We ran HSE on Zr2HfN (No. 71) and found that its frequency of the lowest Γ-point optical mode (negative values denote imaginary frequencies) is 121.2 cm⁻¹.

We ran SCAN on AlNb5C2 (No. 187) (remark: doubtful: it includes the strain energy of another functional's geometry) and found that its E_f is -0.45 eV/atom.

We ran GGA-PBEsol on Al3CoNiPt (No. 99) and found that its average DOS within approximately ±0.2 eV of the Fermi level is 0.493 states/eV per atom, its arithmetic mean of the Voigt and Reuss shear moduli is 75.24 GPa, its Young's modulus E in the Hill approximation is 199.5 GPa, its C11 is 262.9 GPa, its C12 is 138.0 GPa and its C13 is 171.6 GPa.

When PtMo2Ti3 (No. 123) is calculated with MS2, the average DOS within approximately ±0.2 eV of the Fermi level is 1.019 states/eV per atom.

When Al2GaN3 (No. 44) (at a pressure of 20 GPa) is calculated with PET-OMat-S (machine-learned potential), the cell volume per atom is 10.1 Å3/atom.

As measured, GeS2 (I-42d) at ambient pressure has a volume of 22.88 Å³/atom (diffraction). When GeS2 (No. 122) (at a pressure of 6 GPa) is calculated with BEEF-vdW, the cell volume per atom is 20.6 Å3/atom.

When Mg2Pt2La (No. 123) is calculated with vdW-DF3-opt2, the frequency of the lowest Γ-point optical mode (negative values denote imaginary frequencies) is 67.49 cm⁻¹.

When Cd4SSeTe2 (No. 111) is calculated with PET-OMAD-S+D3(BJ) (machine-learned potential), the arithmetic mean of the Voigt and Reuss shear moduli is 12.93 GPa, the Young's modulus E in the Hill approximation is 35.80 GPa, the C11 is 61.93 GPa, the C12 is 48.32 GPa, the C13 is 45.69 GPa and the C33 is 61.87 GPa.

We ran HSE06+D3(BJ) on Pt3TeS2Se3 (Cm) (-3% uniaxial strain along [010]) and found that its calculated energy band gap is 0.00 eV.

We ran CAM-B3LYP+SOC on AlSc2Y2N5 (No. 160) and found that its cell volume per atom is 12.0 Å3/atom.

When CaMgTe2 (No. 123) is calculated with PET-OMat-S (machine-learned potential), the C44 is 20.40 GPa, the Voigt-Reuss-Hill Poisson ratio ν_VRH is 0.246, the isotropic aggregate VP is 4.126 km/s, the polycrystalline transverse sound velocity is 2.394 km/s and the θD from elastic constants is 254.6 K.

We ran r2SCAN+D3(BJ)-ATM on BaSnF6 (R-3m) and found that its cell volume per atom is 15.0 Å3/atom.

When Al4Nb3Ti (No. 6) is calculated with rSCAN (remark: doubtful: it includes the strain energy of another functional's geometry), the energy of mixing ΔE_mix (reference states: TiAl and NbAl, both in space group Pnma) is -2.508 meV atom⁻¹.

When unstrained CuI (F-43m) is measured, the highest zone-centre phonon is 133 cm⁻¹ (single crystal, 80 K, Raman). When CuI (No. 216) (in the unit cell of CuAt) is calculated with HSEsol (remark: without LO-TO splitting), the ω_max(Γ) is 101 cm⁻¹.

We ran OFR2 on AgLaBaS3 (No. 63) and found that its calculated energy band gap is 1.98 eV.

We ran HSE on Zn4Mg2Se5Te (No. 156) and found that its calculated energy band gap is 1.64 eV.

When Cu2SrO2 (No. 141) (+2% strain along the [001] axis, no transverse cell relaxation) is calculated with GGA-PBEsol (remark: without LO-TO splitting), the ω_max(Γ) is 585 cm⁻¹.

When CuC4N2H4Cl2 (No. 12) is calculated with HSE06+D3(BJ), the frequency of the lowest Γ-point optical mode (negative values denote imaginary frequencies) is 91.91 cm⁻¹.

We ran GGA-PBEsol on Ga2SSe2 (No. 44) and found that its static dielectric constant κ is 11.2.

We ran HSE on CuZn2As2O8 (P-1) and found that its maximum local spin moment is 0.747 μ_B.

When CaRbCsClI3 (No. 44) is calculated with MS2, the calculated smallest valence-to-conduction band gap at the same k-point is 4.709 eV.

We ran HSE on ZnRh2B2 (No. 139) and found that its E_f is -0.47 eV/atom.

When FeLuBa2O6 (No. 225) is calculated with GGA-PBEsol (remark: not the ground state), the frequency of the lowest Γ-point optical mode (negative values denote imaginary frequencies) is 118.9 cm⁻¹.

When MnNi4Ga3 (R-3m) is calculated with HSE03, the cell volume per atom is 12.2 Å3/atom.

We ran r²SCAN on Rb4SSe (No. 123) and found that its E_f is -1.25 eV/atom.

We ran HSE on Bi2O2Te (No. 139) and found that its E_f is -0.82 eV/atom.

Experimentally, unstrained CdTe (F-43m) has a volume of 34.01 Å³/atom (diffraction). When zinc-blende CdTe (-0.8% uniaxial strain parallel to [110]) is calculated with LDA, the cell volume per atom is 33.1 Å3/atom.

When La2K2SSe3 (No. 156) is calculated with GGA-PBEsol, the static dielectric constant κ is 12.7.

When ScYCs2S4 (No. 164) is calculated with LDA (VWN), the calculated energy band gap is 1.74 eV.

When Mg3ZnSe4 (Amm2) (+1% biaxial strain in the (010) plane) is calculated with GGA-PBEsol, the static dielectric constant κ is 7.8.

When ZnO2 (Pa-3) is measured, the band gap is 4.6 eV (nanostructure, optical absorption). When pyrite-type ZnO2 ((001) in-plane biaxial strain of +2%) is calculated with GGA-PBEsol, the calculated energy band gap is 2.10 eV.

When AlRhRuNb (No. 119) (in the unit cell of NbRuNiAl) is calculated with LDA, the calculated energy band gap is 0.00 eV.